In the lab, ThMn2Si2 (tetragonal, I4/mmm) shows an ordered moment of 1.75 μB (for Mn). Within DFT-LDA, ThMn2Si2 in I4/mmm (spins parallel) is found to have a density of states within about 0.4 eV of the Fermi level of 0.851 states/eV per atom, a spin polarisation near the Fermi level of -22.99 % and a largest spin moment on one atom of 1.544 μB.

Experimentally, unstrained TiOCl (Pmmn) has a volume of 17.06 Å³/atom (diffraction). Within r2SCAN+D3(BJ), titanium(III) oxide chloride (TiOCl) in Pmmn, orthorhombic (-2.25% uniaxial strain along [010]) is found to have a volume of 15.9 Å³ per atom.

SbGaO3 in P4mm, tetragonal was studied in DFT-LDA, where its computed band gap equals 1.03 eV.

ordered Mg0.4Hg0.6Te in I-4m2, tetragonal (+0.8% biaxial strain in the (001) plane) was studied in HSE, where its computed band gap equals 1.05 eV.

La4N2O3 in C2/m, monoclinic was studied in r²SCAN, where its volume equals 19.3 Å³ per atom.

Within HSE, Au2CuZn in P4/mmm, tetragonal is found to have a computed band gap of 0.00 eV.

Within GGA-PBEsol, CePt in Cmcm, orthorhombic (+1.2% uniaxial strain along [100]) is found to have a net magnetic moment of 0.20 μB per atom.

Within GGA-PBEsol, NaLiZnTe2 in P3m1, trigonal is found to have a computed smallest direct gap of 0.868 eV.

In experiments on unstrained LaFeO3 (orthorhombic perovskite, Pnma), the ordered moment is 3.9 μB (for Fe). Within GGA-PBEsol, rhombohedral LaFeO3 in R-3c (-1% uniaxial strain along [11-20]) is found to have a density of states within about 0.2 eV of the Fermi level of 0.534 states/eV per atom, a spin polarisation near the Fermi level of -62.07 % and a largest spin moment on one atom of 2.395 μB.

BaPt3Cu2 in P6/mmm was studied in GGA-PBEsol, where its density of states within about 0.2 eV of the Fermi level equals 0.526 states/eV per atom, its shear modulus (Hill average) equals 65.90 GPa, its Young's modulus (Hill average) equals 172.0 GPa, its elastic constant C11 equals 235.0 GPa, its elastic constant C12 equals 102.3 GPa and its elastic constant C13 equals 100.9 GPa.

Within HSE06+D3(BJ), Hf4Ni4BiSb3 in Pmm2 is found to have a computed band gap of 0.00 eV.

orthorhombic benzene (C6H6) (+0.75% biaxial strain in the (010) plane) was studied in r2SCAN+rVV10, where its hole mass (harmonic mean over directions) equals 2.338 m_e.

FeBiO4 in I41/a was studied in r²SCAN, where its lattice constant a equals 5.097 Å, its lattice constant c equals 11.29 Å, its density equals 7.445 g/cm³, its mean distance to the nearest neighbour equals 1.838 Å, its shortest distance from Fe to its first shell of neighbours equals 1.753 Å and its longest distance from Fe to its first shell of neighbours equals 1.753 Å.

Within r²SCAN, Pt4Au3Sn in I4/mmm is found to have a density of 18.58 g/cm³, a mean distance to the nearest neighbour of 2.807 Å, a lattice constant a of 4.206 Å, a lattice constant c of 15.05 Å and a mean distance from the Au site to its 12 nearest neighbours of 2.878 Å.

CaSc2FeS6 in R-3, rhombohedral was studied in GGA-PBEsol, where its density of states within about 0.2 eV of the Fermi level equals 0.528 states/eV per atom, its spin polarisation near the Fermi level equals -78.50 % and its largest spin moment on one atom equals 1.461 μB.

Cs2AuH5 in I4mm, tetragonal (-3% biaxial strain in the (001) plane) was studied in PBEsol+D4, where its computed band gap equals 1.12 eV.

SrPtF6 in Fm-3m, cubic (+1.5% biaxial strain in the (001) plane) was studied in DFT-LDA (remark: doubtful), where its mean electron effective mass equals 1.46 electron masses.

LiBaOH in P4/nmm was studied in GGA-PBEsol, where its mean electron effective mass equals 0.47 electron masses.

Within r2SCAN+rVV10, MgCu2F12 in P-4m2, tetragonal (at 0.5 GPa) (remark: doubtful) is found to have a mean electron effective mass of 0.82 electron masses.

CoAlY in Pnma was studied in GGA-PBEsol, where its formation energy equals -0.45 eV per atom.

BaCo2Ge in P63/mmc, hexagonal (at 1.5 GPa) was studied in PBEsol+SOC, where its density of states within about 0.2 eV of the Fermi level equals 1.327 states/eV per atom, its largest spin moment on one atom equals 0.787 μB and its largest orbital moment on one atom, in size equals 0.035 μB.

Ag7Ni2Sn2Sb in P-3m1 (at 12 GPa) was studied in SevenNet-l3i5 (machine-learned potential), where its volume equals 16.4 Å³ per atom.

Within HSE, SrCuBr4 in I4/mcm, tetragonal is found to have a net magnetic moment of 0.17 μB per atom.

Mo3Sn in Pm-3n, cubic (on the lattice of Cr3Sn) was studied in optB86b-vdW, where its density of states within about 0.2 eV of the Fermi level equals 0.388 states/eV per atom.